First-principles data

With r2SCAN, we obtain for rhombohedral MgHf$_{2}$C in R$\bar{3}$m, #166 an E$_{form}$ of -0.58 eV per atom.
Calculations on La2Pd2Si in Immm with r²SCAN+SOC (remark: doubtful: the average over energy may be far from the value at the Fermi level itself, and can even change the other way) yield an average DOS within approximately ±0.2 eV of the Fermi level of 0.378 states/eV per atom.
Calculations on Nb2VZn in P4/mmm with MACE-MPA-0 (machine-learned potential) yield an E$_{form}$ of 0.00 eV per atom.
Calculations on tetragonal BaGaAlSe$_{4}$ in P4/nbm, #125 with PBEsol yield a harmonic average of the effective mass of holes over crystal directions of 0.584 m0, a Voigt–Reuss–Hill shear modulus of 16.66 GPa, an E$_{VRH}$ of 42.24 GPa, a C11 of 49.83 GPa, a C12 of 16.94 GPa and a C13 of 16.45 GPa.
Calculations on D022 VPt$_{3}$ in I4/mmm, #139 with r²SCAN+SOC yield an average DOS within approximately ±0.2 eV of the Fermi level of 0.781 states/eV per atom, a highest spin moment of any atom of 1.288 μB and a highest atom-resolved orbital moment m$_{L}$ in absolute value of 0.058 μB. Experimentally, VPt3 (phase not stated) has an ordered moment of 1 μB (for V, 1.7 K, atomically ordered).
With HSE06, we obtain for monoclinic ordered Ga$_{0.4}$Sc$_{0.6}$N in C2/m, #12 a minimum optical phonon frequency ω$_{min}$ at the Γ point (imaginary modes negative) of 57.41 cm^-1.
Calculations on Mn2As7P in P1 with r2SCAN yield a frequency of the highest optical mode at Γ in the computed cell of 378.0 cm^-1 and a mixing enthalpy with respect to P$\bar{1}$ MnP$_{4}$ and P$\bar{1}$ MnAs$_{4}$ of 14.75 meV/atom.
With LDA, we obtain for hexagonal lutetium monotelluride (LuTe) in P$\bar{6}$m2, #187 (lattice parameters set to ZrTe values) an average DOS within approximately ±0.2 eV of the Fermi level of 0.920 states/eV per atom and a ⟨v$_{F}$⟩ of 3.918 10⁵ m/s.
With r2SCAN, we obtain for tetragonal CsRbPdCuCl$_{6}$ in I$\bar{4}$m2, #119 an average DOS within approximately ±0.4 eV of the Fermi level of 0.228 states/eV per atom and a frequency of the highest optical mode at Γ in the computed cell of 297.3 cm^-1.
Calculations on tetragonal MnPb$_{2}$ in I4/mcm, #140 ([110]–[001] shear strain: +3%) with PBEsol yield an average DOS within approximately ±0.2 eV of the Fermi level of 0.678 states/eV per atom, a highest spin moment of any atom of 3.515 μB, a total energy per atom referenced to zero strain of 1.469 meV/atom and a σ$_{shear}$ of 0.686 GPa.
With HSE12s, we obtain for tetragonal MgZnAl in I4mm, #107 an average volume per atom of 17.8 Å³/atom.
With r2SCAN, we obtain for rhombohedral CdGaF$_{6}$ in R$\bar{3}$, #148 (remark: doubtful) a theoretical density of 4.696 g cm⁻³, a ⟨d$_{NN}$⟩ of 1.918 Å, a length of lattice vector a of 5.082 Å, a lattice parameter c of 14.04 Å and a mean bond length between the Ga site and its 6 nearest neighbours of 1.884 Å.
With LDA, we obtain for rhombohedral MgCaO$_{2}$ in R$\bar{3}$m, #166 (remark: without LO-TO splitting) a highest phonon wavenumber at q = 0 (without LO–TO splitting) of 528 cm^-1.
With r2SCAN, we obtain for tetragonal ordered Mg$_{0.5}$Cd$_{0.25}$Zn$_{0.25}$O in P$\bar{4}$m2, #115 a minimum optical phonon frequency ω$_{min}$ at the Γ point (imaginary modes negative) of 78.89 cm^-1, an average lattice thermal conductivity at 300 K of 22.94 W m⁻¹ K⁻¹, a phonon thermal conductivity perpendicular to the c-axis at 300 K of 28.86 W m⁻¹ K⁻¹, a c-axis phonon thermal conductivity κ$_{ph}$ at T = 300 K of 11.10 W m⁻¹ K⁻¹ and an isotropic average of the lattice thermal conductivity tensor at 300 K in the absence of isotopic disorder of 24.49 W m⁻¹ K⁻¹.
With r2SCAN, we obtain for tetragonal Zr$_{2}$PdSb$_{3}$ in P$\bar{4}$m2, #115 (biaxial ε$_{∥}$ = +3%, (001) plane) an average DOS within approximately ±0.2 eV of the Fermi level of 0.498 states/eV per atom, a total energy per atom referenced to zero strain of 21.38 meV/atom and a half-trace of the in-plane stress tensor (compression negative) of 4.865 GPa.
Calculations on rhombohedral VPdS$_{2}$ in R$\bar{3}$m, #166 with HSE06 yield an average DOS within approximately ±0.2 eV of the Fermi level of 0.249 states/eV per atom and a ⟨v$_{F}$⟩ of 5.296 10⁵ m/s.
Calculations on rhombohedral Cd$_{5}$ZnSSe$_{5}$ in R3, #146 (+1% (0001) biaxial strain, out-of-plane dimension fixed) with Stillinger-Weber (force field) (remark: without LO-TO splitting) yield a highest phonon wavenumber at q = 0 (without LO–TO splitting) of 349 cm^-1.
With r2SCAN, we obtain for ScRuZn2 in I4/mmm a resistivity ρ at 300 K of 15.3 micro-ohm cm.
Calculations on zinc-blende CdSe in F-43m with LAK yield an average volume per atom of 30.3 Å³/atom. Measurements on CdSe (P63mc) find a volume of 28.05 Å³/atom (diffraction).
Calculations on rhombohedral KRhSe$_{2}$ in R3m, #160 (+3% (0001) biaxial strain, out-of-plane dimension fixed) with PBEsol+SOC yield a theoretical band gap of 0.58 eV.
With r2SCAN, we obtain for K2NaLiZn2Se4 in C222 a theoretical lowest direct band-gap energy E$_{dir}$ of 2.129 eV.
Calculations on antifluorite magnesium silicide (+2.4% uniaxial strain parallel to [001]) with PET-OMAD-S (machine-learned potential) yield an average volume per atom of 21.4 Å³/atom. When unstrained Mg2Si (Fm-3m) is measured, the volume is 21.22 Å³/atom (diffraction).
Calculations on famatinite-type In$_{0.75}$Ga$_{0.25}$As in I$\bar{4}$2m, #121 with HSE06 yield a theoretical lowest direct band-gap energy E$_{dir}$ of 0.517 eV. In experiments on In0.75Ga0.25As (alloy, F-43m), the band gap is 0.57 eV (13 K, photoluminescence).
With LDA, we obtain for MgZrGa2 in P4/mmm a theoretical band gap of 0.00 eV.